{"formula": "ordered Zn0.5Cd0.5Te", "sg": "R3m, no. 160", "xc": "PBEsol", "volume [Å³/atom]": 32}
{"formula": "InGaAlAs3", "sg": "P6_3mc, no. 186", "xc": "r2SCAN", "volume [Å³/atom]": 25}
{"formula": "Se3As2S11", "sg": "P-1", "case": "+1.6% uniaxial strain along [001]", "xc": "PBE+D3(BJ)", "volume [Å³/atom]": 23}
{"formula": "1T-tin diselenide", "sg": "P-3m1, no. 164", "case": "at a pressure of 2 GPa", "xc": "PET-OMat-S+D3(BJ) (machine-learned potential)", "volume [Å³/atom]": 24, "expt.": "SnSe2 (P-3m1) at ambient pressure: volume 25.73 Å³/atom (diffraction)"}